Simulation summary

When bulk CuGaO2 (Pna21) is measured, the band gap is 1.47 eV (powder, diffuse reflectance absorption edge). According to GGA-PBEsol, a (10-10)-oriented surface of 2H-copper gallium oxide (film thickness 5.1 Å) has a computed min. direct gap of 1.506 eV.
At the LDA level, a thin film exposing the (001) face of lithium fluoride (approximately 10 Å thick) shows a computed min. direct gap of 7.222 eV.
At the PBE0+D3(BJ) level, orthorhombic Na3Ag2Cl5 [#71] shows a computed min. direct gap of 4.383 eV.
According to r²SCAN, the (010) surface of Na2Te [Pnma] (9.6 Å film) has a computed min. direct gap of 2.196 eV.
Experiment gives bulk Sb2Se3 (orthorhombic, Pnma) a smallest direct gap of 1.17 eV (298 K). At the r²SCAN level, a sheet of Sb2Se3 [Pnma] (2 layers) shows a computed min. direct gap of 1.108 eV.
Experiment gives bulk AlN (hexagonal, P63mc) a band gap of 6.28 eV (0 K). At the revPBE level, a (11-20)-oriented surface of 2H-aluminum nitride (film thickness 6.2 Å) shows a computed min. direct gap of 2.896 eV.
When bulk SiO2 (P42/mnm) is measured, the optical gap is 8.75 eV (single crystal, 290 K, optical absorption threshold). According to MS2, a (100)-oriented surface of stishovite (silicon dioxide) [#136] (film thickness 10.5 Å) has a computed min. direct gap of 5.262 eV.
At the GGA-PBEsol level, the (001) surface of γ-SnF2 [P41212] (6.1 Å film) shows a computed min. direct gap of 3.071 eV.
At the HSE06@PBE level, a (010)-oriented surface of orthorhombic ordered Sn0.5Si0.5O2 [#65] (film thickness 16.1 Å) shows a computed min. direct gap of 3.341 eV.
According to HSE, a thin film exposing the (100) face of hafnium dioxide (approximately 7 Å thick) has a computed min. direct gap of 5.344 eV.
According to HSE03, the (11-20) surface of InGaAlP3 [P3m1] (5.9 Å film) has a computed min. direct gap of 1.149 eV.
In experiments on SnSe2 (phase not stated), the smallest direct gap is 1.97 eV (single crystal, 77 K, allowed direct transitions, n-type, optical absorption). According to HSE06@PBE, a (001)-oriented surface of cubic tin(IV) selenide [#227] (film thickness 8.3 Å) has a computed min. direct gap of 1.025 eV.